First-principles data

1. PtIr7 (space group Fmm2, No. 42), -3% [001] uniaxial strain: GFN1-xTB (tight binding) energy relative to the unstrained cell 12.54 meV/atom, uniaxial stress, positive in tension -9.197 GPa
2. PtReS3Se (space group P3m1, No. 156), at the lattice parameters of TaPtS3Se: rVV10 elastic constant C13 15.24 GPa, elastic constant C33 22.56 GPa, elastic constant C44 10.86 GPa, largest spin moment on one atom 0.673 μB, Poisson's ratio (Hill average) 0.316
3. CuP2VS6 (space group P2/c, No. 13): rev-vdW-DF2 (remark: not the ground state) magnetic moment 0.2 μB per atom
4. In2Ga5As7 (space group R3m): DFT (r2SCAN) formation energy -0.4 eV per atom
5. PdCaSi (space group P2_1/c, No. 14): MS0 density of states within about 0.4 eV of the Fermi level 0.358 states/eV per atom
6. Zn3MgS2Se2 (space group R3m, No. 160): SCAN+rVV10 (remark: doubtful: the cell isn't fully relaxed) volume 22 Å³ per atom
7. CoCuBi (space group F-43m): r2SCAN+rVV10 magnetic moment 0.6 μB per atom
8. Pb6ScCa (space group P4/mmm, No. 123), at the lattice parameters of CaScIn6: TPSS density of states within about 0.2 eV of the Fermi level 0.512 states/eV per atom
9. AgTeS2 (space group Pmn2_1, No. 31): DFT (PBEsol) bulk modulus 34 GPa
10. AlFe5Ti6 (space group Immm, No. 71), 8 GPa: DFT (r2SCAN) lattice constant a 4.147 Å, lattice constant b 5.904 Å, lattice constant c 12.44 Å, density 6.472 g/cm³, mean distance to the nearest neighbour 2.514 Å, shortest distance from Fe to its first shell of neighbours 2.504 Å
11. 4H hexagonal silver, +2% [11-20] uniaxial strain: DFT (PBEsol) volume 17 Å³ per atom; vs measured: unstrained Ag (P63/mmc): volume 18.04 Å³/atom (diffraction)
12. KYZnCl6 (space group P312): BEEF-vdW formation energy -2.0 eV per atom
13. Sn3Ga3Cu4 (space group P3m1, No. 156): LAK (remark: doubtful: it includes the strain energy of another functional's geometry) formation energy 0.1 eV per atom
14. BiCu3S4 (space group P-43m, No. 215): DFT (PBEsol) density of states within about 0.2 eV of the Fermi level 0.586 states/eV per atom
15. Mg3Zn4Te7 (space group Cm): hybrid DFT (HSE06) calculated band gap 2.5 eV
16. La2SiBr2 (space group P-3m1, No. 164): PET-OMAD-S+D3(BJ) (machine-learned potential) (remark: without LO-TO splitting) highest zone-center phonon 262 cm⁻¹
17. C16H12N2O8PtS4 (space group P-1, No. 2), 2 GPa: DFT-LDA (remark: doubtful) hole mass (harmonic mean over directions) 9.011 m_e
18. LiScTaCoCu2Al3 (space group Pm), +0.8% biaxial strain in the (001) plane: r2SCAN+SOC density of states within about 0.2 eV of the Fermi level 0.654 states/eV per atom
19. D022 Pd3Nb, -3% equibiaxial strain in (110): MS0 density of states within about 0.2 eV of the Fermi level 0.411 states/eV per atom, mean Fermi velocity 4.797 10⁵ m/s
20. Cd3Sn2Se2Te3 (space group Imm2, No. 44): DFT (PBEsol) formation energy -0.3 eV per atom
21. C6H11NO2 (space group Pna21), at 2 GPa: M06-SX calculated smallest direct gap 6.934 eV
22. MoW2 (space group Cmcm, No. 63): DFT (r2SCAN) lattice constant a 3.162 Å, lattice constant b 13.41 Å, lattice constant c 4.473 Å, density 16.23 g/cm³, mean distance to the nearest neighbour 2.737 Å
23. lithium scandate (space group R-3m, No. 166): SevenNet-l3i5+D3(BJ) (machine-learned potential) (remark: without LO-TO splitting) highest zone-center phonon 852 cm⁻¹
24. GaInSSe (space group R3m, No. 160): HSE06+D3 lattice constant a 3.800 Å, lattice constant c 49.59 Å, density 4.748 g/cm³, mean distance to the nearest neighbour 2.489 Å, shortest distance from Ga to its first shell of neighbours 2.398 Å, longest distance from Ga to its first shell of neighbours 2.630 Å